{"formula": "HK2PZn", "sg": "I4mm, No. 107", "xc": "r²SCAN", "theoretical E_g (direct) [eV]": 1.10}
{"formula": "CuHgSeI", "sg": "Pna21", "xc": "r²SCAN+rVV10", "magnetic moment [μB/atom]": 0.00}
{"formula": "MnNiO6Tl2", "sg": "R-3, No. 148", "xc": "r²SCAN+U", "magnetic moment [μB/atom]": 0.50}
{"formula": "Ca3Fe4O9", "sg": "C2/m, No. 12", "xc": "r²SCAN+U", "maximum atomic magnetic moment μ_max [μ_B]": 3.89, "magnetic polarization J [T]": 0.00, "E(lowest non-FM order) − E(FM) [meV per magnetic atom]": -82}
{"formula": "rutile-type silicon(IV) oxide", "lab value": "shear modulus 220 GPa (stishovite (rutile structure), 298 K, isotropic average), Young's modulus 531 GPa (ultrasonic sound velocities)", "xc": "PBE", "rigidity modulus [GPa]": 200, "E-modulus [GPa]": 480}
{"formula": "Al3CoLi6", "sg": "P4/mmm, No. 123", "xc": "PBE", "magnetic moment [μB/atom]": 0.00}
{"formula": "Gd4IrAu3", "sg": "Im-3m", "xc": "r²SCAN", "maximum atomic magnetic moment μ_max [μ_B]": 7.14, "magnetic polarization J [T]": 0.00, "abs(P(E_F)) [%]": 0.0, "E(lowest non-FM order) − E(FM) [meV per magnetic atom]": -6}
{"formula": "AgCdCsS2", "sg": "Cmme, No. 67", "lab value": "AgCdCsS2 (alloy, I4/mmm): band gap 2.42 eV (diffuse reflectance)", "xc": "r²SCAN+rVV10", "theoretical bandgap energy [eV]": 2.38}
{"formula": "IMo2NbTe5", "sg": "R3m, No. 160", "case": "gap: HSE06, wavelength: 589, thickness: 500", "xc": "r²SCAN+rVV10 with independent particles and HSE06's gap", "spread of the absorption onset energy E_onset between polarisations [eV]": 0.04, "α(589 nm) [per μm]": 39.79, "photovoltaic efficiency limit for an absorber thickness of 500 nm [%]": 9.4, "IPA optical dielectric constant": 14.76}
{"formula": "Th2Pd2Sn", "sg": "Cmmm", "xc": "r²SCAN", "volume per atom [Å³/atom]": 24.2}
{"formula": "GaLi2NaP2", "sg": "I-42d, No. 122", "xc": "DD-r²SCANH with spin-orbit coupling", "theoretical bandgap energy [eV]": 2.52}
{"formula": "CoLaO2", "sg": "R-3m, No. 166", "xc": "r²SCAN+U", "density [g cm⁻³]": 5.22, "energy relative to competing phases [meV atom⁻¹]": 170}
{"formula": "CrVO5", "sg": "P4/nmm", "xc": "r²SCAN+U", "ΔE_f [eV per atom]": -1.96}
{"formula": "chromium(III) oxide chloride", "sg": "Pmmn, No. 59", "lab value": "formation enthalpy -566.47 kJ/mol (298 K)", "xc": "r²SCAN+U+rVV10", "ΔE_f [eV per atom]": -1.94}
{"formula": "BiCaCs", "sg": "P4/nmm, No. 129", "xc": "HISS", "theoretical HISS band gap [eV]": 1.75, "theoretical smallest vertical gap relative to the band gap E_g, both from HISS [eV]": 0.15}
{"formula": "Sc4Tl3Zr", "sg": "I4/mcm, No. 140", "xc": "r²SCAN", "volume per atom [Å³/atom]": 23.3}
{"formula": "Al2Sb2TeZn", "sg": "Cm, No. 8", "xc": "HSEsol", "magnetic moment [μB/atom]": 0.00}
{"formula": "LaLuSb", "sg": "I4/mmm, No. 139", "xc": "r²SCAN", "magnetic moment [μB/atom]": 0.00}
{"formula": "TbWB4", "sg": "Cmmm", "xc": "PBE", "remark": "4f moments left out", "magnetic moment [μB/atom]": 0.00}
{"formula": "BeCu3LuS4", "sg": "Pc, No. 7", "xc": "r²SCAN", "ΔE_f [eV per atom]": -0.95}
{"formula": "Na2Li3(N3)5", "sg": "C2/m", "xc": "r²SCAN", "theoretical bandgap energy [eV]": 4.22}
{"formula": "delafossite AgLuO2", "xc": "r²SCAN", "volume per atom [Å³/atom]": 15.7}
{"formula": "cadmium dihydroxide", "sg": "Cm, No. 8", "lab value": "Cd(OH)2 (P-3m1): band gap 4.45 eV (nanostructure, 40 nm, optical absorption)", "xc": "HSE06", "theoretical bandgap energy [eV]": 3.45}
{"formula": "Gd2In", "sg": "P6_3/mmc, No. 194", "xc": "PBE", "density [g cm⁻³]": 8.13, "energy relative to competing phases [meV atom⁻¹]": -13, "cohesive energy [eV per atom]": 3.62, "electronic density of states at the Fermi level N(E_F) [per eV per atom]": 0.93}